Er2Pt (Pnma) | r²SCAN | atomic volume: 24 A^3/atom [expt.: volume 23.92 Å³/atom (diffraction)]
ordered Ga0.75Al0.25As (P63mc) | r2SCAN+rVV10 | ΔHf: -0.5 eV per atom
ScRuSi(101) surface (Pnma) | PET-MAD, on structures that it relaxed and DFT didn't (remark: on (101), nearest to Si) | energy barrier for dissociating gaseous N2 on the surface from a machine learning force field (MLFF), with structures optimised by the same model: 0.17 eV | activation energy for N2* dissociation (ML potential energies and geometries): 1.48 eV | transition-state energy for N2 dissociation (MLIP energies and geometries): 0.17 eV | N2 dissociation final-state energy EFS (adjacent fragments, ML potential energies and geometries): -0.53 eV
RbBaPt4 (F-43m) | r²SCAN | density: 13.32 g/cc | formation energy with respect to competing phases: 12 meV atom⁻¹ | energy of cohesion: 4.81 eV per atom | density of states at the Fermi level: 0.29 per eV per atom
CsIrGe(001) surface (P4/nmm) | PBE | WF: 1.6 eV
Sr3PO4N (Fmm2), compare: mixture | LDA against the same mixture | LDA decomposition energy (compound minus competing-phase mixture): 21 meV atom⁻¹
BaAl2Ge2(001) surface (I4/mmm) | r²SCAN | WF: 1.4 eV
GaAs:Be ([Be] = 10^20 cm⁻³, growth temperature 900 °C, anion share 0.65) | HSE (33% exact exchange) defect energies in mass action | log₁₀ of the free-hole density nh in cm⁻³: 20.00 | solute supersaturation Δμ: -0.00591 eV
PtSeS (P3m1) | r2SCAN+D4 | density: 8.43 g/cc | formation energy with respect to competing phases: 11 meV atom⁻¹
Ba2Bi3 (Immm) | PBE | magnetic moment per atom: 0.0 μB/atom
Ba2OTe (P4/nmm) | HSE06 | calculated band gap: 2.6 eV [expt.: optical gap 3.0 eV (approximate value)]
CdGa2O4 (Pnma) | r²SCAN | ΔHf: -1.8 eV per atom [expt.: CdGa2O4 (cubic): formation enthalpy -1355.6 kJ/mol (298 K)]
AcMgSi(001) surface (I4/mmm) | r²SCAN | WF: 2.5 eV
Ca contact to GaP(110) via H-capped 2-atomic-layer ZnS | PBEsol | log10 DOS at mid-gap: 12.66 per eV and cm² | interface separation work (W_sep): 1.47 J/m² | interface slope parameter S: 0.41
ZnAl8As9 (Imm2) | r²SCAN | magnetic moment per atom: 0.0 μB/atom
Cs2Ag2SnS4 (Pccm), element: Ag, temperature: 600, vacancies: 0 | PET-MAD corrected by r2SCAN, by classical dynamics | log Dtr (or upper bound) for Ag in the ideal lattice at T = 600 K: -5.51 log₁₀ of cm²/s | base-10 logarithm of the silver ion conductivity (or its upper limit) in the pristine crystal at 600 K from molecular dynamics using a DFT-corrected interatomic potential: -0.82 S/cm
Cs2PbB6O12 (P-3) | r2SCAN+rVV10 | density: 3.88 g/cc | formation energy with respect to competing phases: 69 meV atom⁻¹ | energy of cohesion: 5.98 eV per atom
Ti5Ga3 (P63/mcm) | r²SCAN | ΔHf: -0.5 eV per atom
Pt5GaP (P4/mmm) | r²SCAN | density: 16.94 g/cc | formation energy with respect to competing phases: -15 meV atom⁻¹ | energy of cohesion: 5.44 eV per atom | density of states at the Fermi level: 0.14 per eV per atom
Be3ZnPo2Te2 (Pm) | HSE06 | calculated direct gap Eg^dir: 2.13 eV
MoTcP (P-62m) | r²SCAN | magnetic moment per atom: 0.0 μB/atom
Sr(OH)2 (Pnma) | r²SCAN | ΔHf: -2.0 eV per atom [expt.: formation enthalpy -959.4 kJ/mol (298 K)]
K2NaAlF6:Cr³⁺ at 3 GPa | VASP and PySCF (embedded CASSCF) | E(²E_g): 2.442 eV | Stokes shift of the ⁴T_2 band: 0.280 eV | emission transition energy: 1.707 eV
TlAcOF2 (P4/nmm) | HSE06 | calculated direct gap Eg^dir: 3.47 eV